Simulation summary

Task: estimate the r²SCAN+D3(BJ) result for GaAl4As3Sb2 [Cm, No. 8].
Answer: theoretical maximum gap around the Fermi energy 0.784 eV and theoretical highest occupied to lowest unoccupied eigenvalue gap 0.784 eV

Task: estimate the PBEsol result for substitutional C on the As site (CAs) in a sheet of BAs (1 of 16 replaced) (remark: doubtful).
Answer: total magnetization of the cell 0.932 μ_B

Task: estimate the MACE-MPA-0+D3(BJ) (machine-learned potential) result for Sn3SSe5 [Cm, No. 8].
Answer: lowest zone-center optical phonon frequency (negative if imaginary) 34.16 cm^-1

Q: What does PBE+D3(BJ) give for a 2D slab of BiSbSe3 [R3m, No. 160] (2-layer stack) (remark: doubtful)?
A: The ionization energy is 5.40 eV.

Q: What does MACE-MPA-0+D3(BJ) (machine-learned potential) give for a neutral Cu-on-Ga antisite in Cu2GaAlS4 [I-4] (32-atom cell, from the pure elements)?
A: The defect formation enthalpy ΔH_f is 1.43 eV.

Task: estimate the HSE06@PBE result for the Na2Be2O3 (001) surface [P21/c, No. 14] (4.9 Å thin film).
Answer: ionization energy 6.03 eV

Q: What does PBEsol give for CaPtGa [Pnma, No. 62]?
A: The D(E) averaged from about 0.4 eV below to about 0.4 eV above E_F is 0.530 states/eV per atom.

Task: estimate the PBE result for the MgSb2 (010) surface [P21/m, No. 11] (4.0 Å thin film).
Answer: D(E) averaged from about 0.2 eV below to about 0.2 eV above E_F 0.426 states/eV per atom

Task: estimate the MACE-MPA-0 (machine-learned potential) result for MgSiO3 [C2/m].
Answer: cell volume per atom 9.4 A^3/atom
Measurements on MgSiO3 (Pbca) find a volume of 10.39 Å³/atom (diffraction).

Task: estimate the PBEsol result for the TlSe-type InTlTe2 (101) surface [I4/mcm, No. 140] (10.8 Å thin film) (remark: doubtful: the cells may differ in a second way, such as a distortion that only some of them made, so their differences needn't come from the stated change).
Answer: CBM depth below vacuum 4.18 eV

Task: estimate the LDA result for the Al3AsSb2 (010) surface [Imm2, No. 44] (12.7 Å thin film).
Answer: CBM depth below vacuum 4.50 eV

Q: What does MS2 give for the B2 KCl (110) surface (16.3 Å thin film)?
A: The ionization energy is 5.77 eV.
In experiments on KCl (Fm-3m), the ionisation energy is 8.72 eV (photoelectric threshold).

Task: estimate the rev-vdW-DF2 result for substitutional Al on the Cd site (AlCd) in CdTe (1 of 16 replaced) (remark: doubtful: it includes the strain energy of another functional's geometry).
Answer: ΔE_sub 0.64 eV

Task: estimate the PBE+D3(BJ) result for Al5In3O12 [P1, No. 1].
Answer: theoretical VBM–CBM gap 2.96 eV

Task: estimate the PBE result for a (001) slab of CuAuSn (ca. 13 Å thick, outermost tin exchanged for lead) (remark: doubtful).
Answer: work function Φ 3.98 eV

Q: What does PBE+D3(BJ) give for substitutional Bi on the W site (BiW) in NbWSe4 [P-6m2, No. 187] (1 of 4 replaced) (remark: doubtful)?
A: The D(E) averaged from about 0.4 eV below to about 0.4 eV above E_F is 0.573 states/eV per atom.

Q: What does MACE-MPA-0 (machine-learned potential) give for a neutral Al-on-In antisite (AlIn) in InAlSb2 [R3m, No. 160] (28-atom supercell, referenced to the pure elements)?
A: The defect formation enthalpy ΔH_f is -0.13 eV.

Q: What does HSE06@PBE give for the CdHgS2 (100) surface [Pmn21, No. 31] (4.2 Å thin film)?
A: The CBM depth below vacuum is 3.80 eV.

Task: estimate the r²SCAN+D3(BJ) result for a neutral Au vacancy (VAu) (next to 2 Ag and 10 Au) in AgAu7 [Fm-3m, No. 225] (32-atom host supercell, Ag-rich regime) (remark: doubtful: it includes the strain energy of another functional's geometry).
Answer: defect formation enthalpy ΔH_f 0.82 eV

Q: What does HSE06 give for a neutral O vacancy (VO) (site 2 of 4) in LiNiP2O7 [C2, No. 5] (33-atom supercell)?
A: The total magnetization of the cell is 5 μ_B and the largest single-site spin moment (m_max) is 1.738 μ_B.

Q: What does optB88-vdW give for Hf substituting for Sc in Sc4Ir7Si6 [Im-3m] (1 in 8)?
A: The D(E) averaged from about 0.4 eV below to about 0.4 eV above E_F is 0.421 states/eV per atom.

Q: What does r²SCAN+rVV10 give for TaNbS2Se2 [P3m1, No. 156] (remark: doubtful)?
A: The D(E) averaged from about 0.4 eV below to about 0.4 eV above E_F is 0.645 states/eV per atom.

Q: What does PBEsol give for FeCoB [Fmmm]?
A: The a-axis lattice constant is 4.130 Å, the cell length b is 6.944 Å, the lattice constant c is 7.129 Å, the calculated density is 8.161 g/cm³, the mean distance to the closest neighbouring atom is 2.105 Å and the closest atom–atom distance is 2.065 Å.

Task: estimate the LAK result for the (110) surface of Pb2SSe [P4/mmm] (12.0 Å film).
Answer: CBM depth below vacuum 2.96 eV

Task: estimate the r2SCAN result for the marcasite-type OsP2 (010) surface (14.7 Å thin film).
Answer: mean distance to the closest neighbouring atom 2.256 Å, z_max − z_min of the slab's atomic positions 13.40 Å and closest atom–atom distance 2.211 Å

Q: What does WC give for a neutral Mo vacancy (VMo) in cubic perovskite BaMoO3 (40-atom supercell)?
A: The D(E) averaged from about 0.4 eV below to about 0.4 eV above E_F is 0.351 states/eV per atom.

Task: estimate the HSE06 result for zinc-blende AlP.
Answer: theoretical VBM–CBM gap 2.30 eV
As measured, it has a band gap of 2.45 eV (zincblende, 298 K, indirect).

Q: What does PBE+D3(BJ) give for HfTe2 [P-3m1, No. 164]?
A: The a-axis lattice constant is 3.884 Å, the lattice constant c is 6.552 Å, the calculated density is 8.415 g/cm³, the mean distance to the closest neighbouring atom is 2.870 Å and the avg. interlayer spacing is 6.552 Å.
In the lab, it shows a = 3.951, c = 6.659 Å (CdI2 type).

Task: estimate the LDA result for the scheelite LaNbO4 (001) surface (11.7 Å thin film) (remark: doubtful: it includes the strain energy of another functional's geometry).
Answer: E_surf 0.91 J m-2

Q: What does PBEsol give for Mo substituting for Hf in D023 HfAl3 [I4/mmm] (1 in 10) (remark: doubtful: it includes the strain energy of another functional's geometry)?
A: The ΔE_sub is 1.09 eV.

Task: estimate the PBE result for Cu substituting for Ni in Co3NiSi8 [I4/mmm] (1 in 4).
Answer: ΔE_sub 1.40 eV

Q: What does PBE give for TaAl [P4/mmm, No. 123]?
A: The D(E) averaged from about 0.4 eV below to about 0.4 eV above E_F is 0.444 states/eV per atom.